Calculated properties

Compound & Symmetry & System & experiment & Functional & Remark & Result \\
\hline
KUF$_{6}$ & R$\bar{3}$, No. 148 & - & - & DFT-PBEsol & - & a-axis length 7.652 angstrom; cell parameter along the c axis 7.963 angstrom; calculated density 4.826 g/cm^3; mean NN distance 2.172 angstrom \\
Sn4Se3Te & Cmmm & -1.2% biaxial strain in the (010) plane & - & PET-OMat-S (machine-learned potential) & - & strain energy 3.162 meV per atom; direction-averaged in-plane stress σ$_{ip}$ (positive for tension) -1.508 GPa \\
LuNi$_{3}$Si$_{2}$ & P6/mmm, No. 191 & biaxial ε$_{∥}$ = +1.5%, (0001) plane & - & MGGAC & - & theoretical E$_{gap}$ 0.00 eV \\
ScAsO4 & P21/c & - & - & DFT-PBEsol & - & harmonic average of the effective mass of holes over crystal directions 2.041 m_e; G$_{Hill}$ 112.0 GPa; Hill Young's modulus E$_{H}$ 282.6 GPa; Hill-averaged Poisson ratio 0.261; longitudinal sound speed in the polycrystalline material 8.441 km/s \\
Li$_{4}$PtO$_{4}$ & I4/m, No. 87 & - & - & DFT (LDA) & doubtful: it relaxed to a cell whose proportions differ from the given one's by over 8% & mean atomic volume 9.0 Å³/atom \\
AlB$_{6}$N$_{7}$ & R3, No. 146 & - & - & HSE06+BSE & - & E$_{B}$ of the lowest-lying direct exciton 0.936 eV; energy of the first bright exciton 4.459 eV; 589 nm refractive index with excitonic contributions included 2.087 \\
tellurium (Te) & Pm$\bar{3}$m, No. 221 & pressurized to 1.5 GPa & - & hybrid DFT (HSE06) & - & electronic density of states near the Fermi level (within about 0.2 eV) 0.452 states/eV per atom; average Fermi velocity 18.97 10⁵ m/s \\
LaAu2ZnSn & P4/nmm & - & - & MACE-MPA-0 (machine-learned potential) & doubtful: it relaxed to a cell whose proportions differ from the given one's by over 8%; without LO-TO splitting & highest Γ-point phonon frequency 188 cm-1 \\
KSbSeTe & R3m & - & - & DFT (r2SCAN) & - & heat of formation -0.70 eV per atom \\
C3H9ClSi & P21/m & at 8 GPa & - & DFT (LDA) & - & m$_{e}$* 1.12 m_e \\
BaAu & Pnma, No. 62 & uniaxial strain ∥ [010]: +0.75% & - & DFT (r2SCAN) & - & theoretical E$_{gap}$ 0.00 eV \\
ordered Bi$_{2}$Te$_{1.5}$S$_{1.5}$ & Cm, No. 8 & - & - & rev-vdW-DF2 & - & calculated density 7.078 g/cm^3; mean NN distance 2.806 angstrom; a-axis length 14.41 angstrom; b-axis length 4.192 angstrom; cell parameter along the c axis 10.28 angstrom; lattice parameter β (conventional cell) 96.68 degrees \\
Ca$_{2}$ScMoO$_{6}$ & C2/m, No. 12 & - & - & vdW-DF-cx & doubtful & net magnetic moment μ 0.00 Bohr magnetons per atom \\
TaW$_{3}$Se$_{7}$Te & P3m1, No. 156 & - & - & HSE06+D3(BJ) & - & theoretical E$_{gap}$ 0.00 eV \\
Ta$_{3}$SBr$_{7}$ & Cm, No. 8 & uniaxial strain ∥ [010]: +3% & - & r2SCAN+D3(BJ) & - & longest Ta–X distance (X = first-shell neighbor) 2.892 angstrom; mean strain normal to the load axis -0.702 % \\
ordered MgSe$_{0.5}$S$_{0.5}$ & P$\bar{4}$m2, No. 115 & ε = -3% along [100], all other strain components zero & - & hybrid DFT (HSE06) & - & theoretical E$_{gap}$ 3.80 eV \\
HfTi2Pt4Sb4 & Ama2 & - & - & DFT-PBEsol & doubtful & harmonic average of the effective mass of holes over crystal directions 0.488 m_e \\
Ag$_{5}$Au$_{3}$ & Amm2, No. 38 & - & - & BEEF-vdW & - & electronic density of states near the Fermi level (within about 0.2 eV) 0.288 states/eV per atom \\
Au2WSe & R-3m & - & - & rVV10 & doubtful: it includes the strain energy of another functional's geometry & heat of formation 0.81 eV per atom \\
Ni9In2GaN3 & P-3m1 & - & - & DFT-PBEsol & - & theoretical E$_{gap}$ 0.00 eV \\
ScBi3V2O9 & C2/m & - & - & HISS & - & net magnetic moment μ 0.13 Bohr magnetons per atom \\
ordered HfSi$_{0.5}$Ge$_{0.5}$O$_{4}$ & Cmmm, No. 65 & - & - & MACE-MPA-0 (machine-learned potential) & - & min. optical phonon freq. at Γ (imag. as negative) 54.71 cm-1 \\
HgO & P63mc & - & HgO (Pnma): formation enthalpy = -90.8 kJ/mol (298 K) & hybrid DFT (HSE06) & doubtful: it includes the strain energy of another functional's geometry & heat of formation -0.13 eV per atom \\
2H-WTe2 & P63/mmc & at 2 GPa & - & rev-vdW-DF2 & - & median optical transition energy E$_{med}$ 3.283 eV \\
ScHfN & P$\bar{6}$m2, No. 187 & pressurized to 5 GPa & - & OFR2 & - & electronic density of states near the Fermi level (within about 0.2 eV) 0.356 states/eV per atom \\
Ga$_{4}$SiC$_{4}$ & P6$_{3}$mc, No. 186 & in the Al$_{4}$SiC$_{4}$ lattice & - & SevenNet-l3i5 (machine-learned potential) & - & G$_{Hill}$ 85.26 GPa; Hill Young's modulus E$_{H}$ 222.5 GPa; elastic constant C$_{11}$ 327.9 GPa; elastic constant C$_{12}$ 151.8 GPa; elastic constant C$_{13}$ 111.7 GPa; elastic constant C$_{33}$ 311.1 GPa \\
NbIr & P4/mmm, No. 123 & uniaxial strain ∥ [001]: +1% & unstrained NbIr (P4/mmm): volume = 15.65 Å³/atom (diffraction) & PET-OMAD-S (machine-learned potential) & - & mean atomic volume 15.6 Å³/atom \\
Y4C3 & I-43d & - & - & hybrid DFT (HSE06) & - & theoretical E$_{gap}$ 1.16 eV \\
ZrMoSi & I4/mmm, No. 139 & - & - & r2SCAN+rVV10 & - & heat of formation -0.69 eV per atom \\
Ti$_{4}$FeCo$_{3}$ & P4/mmm, No. 123 & - & - & DFT-PBEsol & - & a-axis length 2.922 angstrom; cell parameter along the c axis 11.77 angstrom; calculated density 7.005 g/cm^3; mean NN distance 2.535 angstrom \\
Cu$_{2}$ZrTe$_{3}$ & P2$_{1}$/m, No. 11 & - & - & rVV10 & - & heat of formation -0.44 eV per atom \\
stannite CZTS & - & - & Cu2ZnSnS4 (I-4): volume = 20.02 Å³/atom (293 K, diffraction) & DFT (LDA) & - & mean atomic volume 19.2 Å³/atom \\